Computed values

Calculations on ordered Sn₂BTe₀.₅Se₀.₅ (P-6m2) with DFT-r2SCAN yield a volume of 20.8 Å³ per atom. With SevenNet-l3i5 (machine-learned potential), we obtain for Sr₂YO₃ (P-3m1) (P-3m1 order with 33% unlike pairs) a volume of 16.4 Å³ per atom. Calculations on NbV2O6 (P42/mnm) with DFT-r2SCAN yield a volume of 10.5 Å³ per atom. With DFT-PBEsol, we obtain for Cs₂MoI₃Br₃ (P-3m1) a volume of 36.8 Å³ per atom. Calculations on YCoGa₅ (P4/mmm) with DFT-HSE06 yield a volume of 16.9 Å³ per atom. With SevenNet-l3i5 (machine-learned potential), we obtain for Hf₃Sn (P6₃/mmc) a volume of 21.7 Å³ per atom. Calculations on ordered Si₀.₅Sn₀.₅ (P4₁22) with MS2 yield a volume of 26.7 Å³ per atom. Calculations on SnPt₂S₃Se₃ (P3m1) (-2.4% biaxial strain in the (0001) plane) with r²SCAN+D3(BJ) yield a volume of 21.0 Å³ per atom. Calculations on GeH₂ClI (Pna2₁) (at 6 GPa) with rVV10 yield a volume of 17.9 Å³ per atom. Calculations on PdZnO₂ (R-3m) with DFT-r2SCAN yield a volume of 11.5 Å³ per atom. Calculations on ordered Hf₀.₅Zr₁.₅SnAs (P3m1) with HSEsol yield a volume of 21.4 Å³ per atom. With DFT-r2SCAN, we obtain for Ba2Cu4Sn3Bi (P-4m2) (-1% biaxial strain in the (100) plane) a volume of 23.8 Å³ per atom. With DFT-r2SCAN, we obtain for Y₃Lu₃Al₂N (Fmm2) a volume of 23.4 Å³ per atom. With DFT-PBEsol, we obtain for PbMgS2 (I-42d) a volume of 27.9 Å³ per atom. With r²SCAN+D3(BJ)-ATM, we obtain for C4H5N3O2 (P1) (at 6 GPa) a volume of 7.6 Å³ per atom. Experiment gives C4H5N3O2 (P1) at ambient pressure a volume of 9.69 Å³/atom (105 K, diffraction). With vdW-DF-cx, we obtain for ordered RbMg₀.₅Cd₀.₅F₃ (Fm-3m) a volume of 15.5 Å³ per atom. With DFT-r2SCAN, we obtain for SrCaTi2O6 (Pmn21) a volume of 11.6 Å³ per atom. Calculations on Co2Pt2Ni (Imm2) (-2.25% biaxial strain in the (001) plane) with EAM (force field) yield a volume of 12.2 Å³ per atom. Calculations on TiZr5N5 (C2/m) with PET-OMAD-S (machine-learned potential) yield a volume of 12.4 Å³ per atom. With DFT-HSE06, we obtain for Ta₂AuAl (I4/mmm) a volume of 16.7 Å³ per atom. With vdW-DF-cx, we obtain for La₂PdP₂ (P6₃/mmc) (at 1.5 GPa) a volume of 23.0 Å³ per atom. With DFT-r2SCAN, we obtain for HfPb₂ (Cmcm) a volume of 25.0 Å³ per atom. With PET-OMat-S (machine-learned potential), we obtain for ScMo2AlIn3 (Cmmm) (Cmmm order with 50% unlike pairs) a volume of 19.5 Å³ per atom. With DFT (LDA), we obtain for L11 PtCu (R-3m) a volume of 13.1 Å³ per atom. Calculations on Au₄CuBi₄ (I-42m) (at 6 GPa) with DFT-HSE06 yield a volume of 22.6 Å³ per atom. With DFT-PBEsol, we obtain for SrP₆ (Fddd) (at 1 GPa) a volume of 19.3 Å³ per atom. Calculations on orthorhombic perovskite SrMoO₃ (Imma) (-1.6% biaxial strain in the (001) plane) with DFT-PBEsol yield a volume of 12.1 Å³ per atom. Calculations on ZrPtSSe₃ (Pm) with MACE-MPA-0+D3(BJ) (machine-learned potential) yield a volume of 22.0 Å³ per atom. With DFT-PBEsol, we obtain for CaNi₂As₂ (P4/nmm) (-3% biaxial strain in the (001) plane) a volume of 15.5 Å³ per atom. With DFT-HSE06, we obtain for Pt4Mg3Al (I4/mmm) a volume of 15.1 Å³ per atom. With DFT-r2SCAN, we obtain for MoPt₁₂ (Im-3) a volume of 15.8 Å³ per atom. With DFT-PBEsol, we obtain for Fe₃CoN₄ (P-43m) (+0.5% biaxial strain in the (001) plane) a volume of 9.2 Å³ per atom.